ordered In0.5Ga0.5Te in P-6m2, no. 187 by PBE0@PBE -> calculated direct band gap 1.385 eV
MgZnO2 in Pmn21, +3% uniaxial strain along [001], other dimensions held by optB88-vdW -> calculated direct band gap 1.751 eV; vs measured: MgZnO2 (alloy, P63mc): band gap 4.5 eV (film)
lead titanate in P4mm, no. 99, +1.2% biaxial strain in the (001) plane by GW (G₀W₀@PBE) -> calculated direct band gap 3.207 eV
ordered Hf0.4Zr0.6S1.4Se0.6 in P3m1, no. 156 by LAK -> calculated direct band gap 1.439 eV
LiCuBr2 in P-4m2, +0.75% biaxial strain in the (001) plane by PBE -> calculated direct band gap 1.811 eV
Pb2HfTiO6 in R3m by HSE06 -> calculated direct band gap 4.299 eV
ordered Sn0.2Ge0.1Si0.7 in Cm, no. 8, +2% biaxial strain in the (010) plane by PBEsol (remark: doubtful: the gap is so narrow that the bands may be crossed or inverted) -> calculated direct band gap 0.334 eV
InNbC2 in P63mc, no. 186, -1.5% biaxial strain in the (0001) plane by PBE -> calculated direct band gap 1.364 eV
ordered In0.75Ga0.25P in P-4m2, no. 115, +0.8% biaxial strain in the (001) plane by HSE06@PBE -> calculated direct band gap 1.241 eV; vs measured: In0.75Ga0.25P (P63mc): band gap 1.6 eV (nanostructure, 10 K, photoluminescence assigned to band-to-band emission)
ordered InP0.5As0.5 in Pca21, no. 29 by PBE+D3 (remark: doubtful: the gap is so narrow that the bands may be crossed or inverted) -> calculated direct band gap 0.065 eV
rock-salt zinc oxide in Fm-3m, no. 225, +3% biaxial strain in the (001) plane by GW (G₀W₀@PBE) -> calculated direct band gap 2.628 eV; vs measured: unstrained ZnO (hexagonal, P63mc): band gap 3.3 eV
aluminum thiophosphate in P-42c, no. 112, +2% biaxial strain in the (001) plane by HSE06@PBE -> calculated direct band gap 3.845 eV
ordered SnTe0.25S0.75Se in P3m1, no. 156 by SCAN -> calculated direct band gap 0.885 eV
Be2GaN2Cl in P-6m2 by GW (G₀W₀@PBE) -> calculated direct band gap 2.909 eV
HfSSe in P3m1, no. 156 by optB88-vdW -> calculated direct band gap 1.676 eV
α-Sr3P2O8, +0.8% biaxial strain in the (0001) plane by mBJ -> calculated direct band gap 7.603 eV